DFT results

Task: estimate the r²SCAN result for Rb$_2$CuAuI$_4$Br$_2$ in Fmmm, #69.
Answer: heat of formation -0.99 eV atom⁻¹

Q: What does GGA-PBEsol give for H2MnOCl2 in Pnma?
A: The heat of formation is -1.09 eV atom⁻¹.
In the lab, it shows a formation enthalpy of -789.6 kJ/mol, or -1.364 eV/atom (298 K, quoted from the National Bureau of Standards tables).

Task: estimate the GGA-PBEsol result for ordered Zn$_{0.5}$Cd$_{0.5}$Se in Pmn2$_1$, #31.
Answer: heat of formation -0.55 eV atom⁻¹

Task: estimate the HSE result for Zr$_4$ZnIn in C2/m, #12 (remark: doubtful: it includes the strain energy of another functional's geometry).
Answer: heat of formation -0.21 eV atom⁻¹

Q: What does r²SCAN give for In$_2$Au$_2$Sn in P$\bar{3}$m1, #164?
A: The heat of formation is -0.16 eV atom⁻¹.

Q: What does GGA-PBEsol give for Fe$_3$Co$_2$Ni$_2$ in R3m, #160?
A: The heat of formation is 0.06 eV atom⁻¹.

Task: estimate the HSE result for KTlS in P2$_1$/m, #11.
Answer: heat of formation -0.79 eV atom⁻¹

Q: What does MACE-MPA-0 (machine-learned potential) give for Mo$_2$Rh$_4$CoNi in Ima2, #46?
A: The heat of formation is -0.16 eV atom⁻¹.